First-principles data

formula  space group  case  functional  remark  result  experiment
C  Ia-3  (001) surface, 4.5 Å film, hydrogen-capped  HSE06@PBE  -  calculated band gap 3.6 eV  bulk C (phase not stated): band gap 5.47 eV (300 K)
ScAgS2  R3m  (11-20) surface, 7.4 Å film  PBEsol  -  ionization energy 5.7 eV  -
trigonal S3 Se1 Sn1 Ti1  P3m1  neutral vacancy on the sulfur sublattice (VS) (site 3 of 3), 24-atom cell  LDA  doubtful: the moment doesn't fit the electron count, so bands are partly filled on this k-mesh  net spin moment of the cell 1.031 μB; largest spin moment on one atom 0.291 μB  -
monoclinic Hf2 Se6 Ti1  C2/m  sheet, 2 layers  optB88-vdW  -  cleavage energy 0.4 J/m²  -
ZrTiGe2Si2  C2  (100) surface, 8.7 Å film  PBEsol  -  mean distance to the nearest neighbour 2.558 Å; distance between the film's outermost nuclei 6.749 Å; shortest distance between two atoms 2.404 Å  -
Ti4NbN5  R-3m  O substituting for N (site 2 of 3), 20% O  PBEsol  -  density of states within about 0.4 eV of the Fermi level 0.476 states/eV per atom  -
ordered Cd₀.₅Zn₀.₅O  -  (11-20) film, about 8 Å thick (on the ordered crystal's own axes), with Mg for the outermost Cd  LDA  -  ionization energy 5.8 eV  -
eta2-AlCu(100) slab  C2/m  15.9 Å film  r2SCAN  -  work function 4.0 eV  -
Nb2CS2  R-3m  -  PBE+D3(BJ)  -  lattice constant a 3.251 Å; lattice constant c 24.98 Å  a = 3.274, c = 25.465 Å (diffraction)
wurtzite SiC  -  neutral antisite silicon on the carbon sublattice (SiC), under -0.75% of biaxial strain in the (0001) plane, 36-atom cell  HSE06@PBE  -  calculated widest gap near the Fermi level 2.279 eV; calculated gap between filled and empty levels 2.279 eV  undoped SiC (P63mc): band gap 3.33 eV (optical)
rhombohedral S3 Sb2  R3̄m  -  r²SCAN+rVV10  doubtful: it includes the strain energy of another functional's geometry  formation energy -0.3 eV per atom  S3 Sb2 (orthorhombic, Pnma): formation enthalpy -158 kJ/mol
Cu1 Y1  -  (110) film, about 7 Å thick, with Zr for the outermost Y  PBE  -  magnetic moment 0.2 μB per atom  -
trigonal Mo1 P1  P3m1  arsenic on the phosphorus site (AsP), 1 in 18  LDA  -  lattice constant a 3.198 Å; lattice constant c 3.164 Å; mean distance from the doped site to its 6 nearest neighbours 2.480 Å; change in volume per atom 0.677 %  -
GeSi4C  P3m1  -  SCAN  -  density of states within about 0.4 eV of the Fermi level 0.099 states/eV per atom  -
bcc Fe  -  -  PBEsol  -  lattice constant a 2.787 Å; density 8.569 g/cm³; mean distance to the nearest neighbour 2.413 Å; shortest distance between two atoms 2.413 Å  a = 2.866 Å (bcc, polycrystal, 298 K, high-purity vacuum-melted iron), density 7.8 g/cm³ (bcc)
FeB-type ZrGe(100) slab  -  3.5 Å film  LDA  -  work function 3.5 eV  -
CaF2-type NiSi₂  -  -  LDA  -  density of states within about 0.2 eV of the Fermi level 0.296 states/eV per atom; mean Fermi velocity 6.829 10⁵ m/s  -
Ga2 S4 Zn1  -  (101) film, about 9 Å thick (on the ordered crystal's own axes), with Te for the outermost S  LDA  -  electron affinity 4.2 eV  -
hexagonal C1 Ta1(112̄0) slab  P6₃mc  6.9 Å film  PBE  -  surface energy 2.2 J/m²  C1 Ta1 (phase not stated): mean surface energy 1.29 J/m² (1373 K)
monoclinic ordered Hf₀.₅Zr₀.₅N  P2/m  -  PET-OMat-S (machine-learned potential)  -  bulk modulus 244 GPa  -
trigonal Hf1 N3 Zr2(101̄0) slab  P3̄m1  8.3 Å film  PBE  -  calculated band gap 0.0 eV  -
orthorhombic Nb1 Si4 Ta1 Ti2  Pmmm  neutral antisite silicon on the niobium sublattice (SiNb), 32-atom cell, from the pure elements  PBE  -  formation energy 1.3 eV  -
orthorhombic Cd5 Hg2 Se1 Te6  Imm2  phosphorus on the tellurium site (PTe) (site 1 of 3), 1 in 12  r2SCAN  -  substitution energy 1.5 eV  -
C15 ZrMo₂  -  -  r2SCAN  -  density of states within about 0.4 eV of the Fermi level 0.572 states/eV per atom  -
cubic Ca1 Cr4 Mg1 O8  F4̄3m  -  r2SCAN  not the ground state; doubtful: it includes the strain energy of another functional's geometry  energy of mixing from MgCr2O4 and CaCr2O4 in the Fd-3m structure 15.51 meV/atom  -
monoclinic Ge8 Mo2 Ti1 W1  Pm  -  PBEsol  -  density of states within about 0.4 eV of the Fermi level 0.349 states/eV per atom; energy of mixing from TiMo3Ge8 and TiW3Ge8 in the Pm structure -0.438 meV/atom  -
GeI2  R-3m  sheet, 1 layer  LDA  -  ionization energy 5.8 eV  -
monoclinic Ge1 Si5 W3(010) slab  Cm  9.1 Å film  PBE  -  calculated band gap 0.0 eV  -
orthorhombic ordered CdS₀.₅Se₀.₅(100) slab  Pmn2₁  6.3 Å film  r2SCAN  -  surface energy 0.4 J/m²  -
cubic Mg2 Pb1(111) slab  Fm3̄m  12.0 Å film  PBEsol  -  surface energy 0.5 J/m²  -
monoclinic Al1 As5 Ga1 In3(010) slab  Cm  4.2 Å film  PBE  -  ionization energy 5.2 eV  -
trigonal Cd1 S1 Se1 Zn1(112̄0) slab  P3m1  6.2 Å film  PBE  -  electron affinity 3.9 eV  -